DFT results

spinel Cr2MnO4 by rigid-ion Morse (force field) (remark: not the ground state) → volume per atom 11.0 Å3/atom [measured: volume 10.72 Å³/atom (diffraction)]
CoAl intermetallic [P213, no. 198], biaxially strained by +3.6% in the (111) plane by PBEsol → volume per atom 12.2 Å3/atom
VGeO4 [Cmmm, no. 65] by PBE → volume per atom 9.9 Å3/atom
gallium lutetium oxide Ga3LuO6 [Cm, no. 8] by PBE+D3 → volume per atom 12.0 Å3/atom
sodium lanthanum zirconium oxide Na2La2Zr3O10 [I4/mmm, no. 139] by r2SCAN+D3(BJ) → volume per atom 14.5 Å3/atom
rock salt LaAs by PBEsol → volume per atom 28.6 Å3/atom [measured: volume 29.09 Å³/atom (diffraction)]
hafnium zirconium niobium oxide HfZr2NbO8 [P-4m2, no. 115] by SevenNet-l3i5 (machine-learned potential) → volume per atom 11.5 Å3/atom
NaPSeTe [P3m1, no. 156], 3 GPa by PBEsol → volume per atom 28.3 Å3/atom
Al2Ga4P5As [Cm, no. 8], biaxially strained by -1% in the (001) plane by PBEsol → volume per atom 20.4 Å3/atom
AlB2N3 [Fmm2, no. 42] by r2SCAN+rVV10 → volume per atom 10.0 Å3/atom
cesium lead cadmium bromide Cs2PbCdBr6 [Pmm2, no. 25], uniaxial strain ∥ [010]: +2.4% by LDA → volume per atom 35.4 Å3/atom
barium iron niobium oxide Ba2FeNbO6 [P4/mmm, no. 123], biaxially strained by +2% in the (001) plane by PBEsol → volume per atom 13.4 Å3/atom
magnesium cadmium oxide MgCd6O7 [C2/m, no. 12] by LDA → volume per atom 12.1 Å3/atom
aluminum gallium nitride Al5GaN6 [P31m, no. 157], uniaxial strain ∥ [0001]: -4.5% by LDA → volume per atom 10.1 Å3/atom
ordered Sn0.5Ge0.25Si0.25 [P-4m2, no. 115], biaxially strained by -1% in the (001) plane by r2SCAN+rVV10 → volume per atom 27.5 Å3/atom
VScPSb [P63mc, no. 186], 10 GPa by PBE → volume per atom 17.2 Å3/atom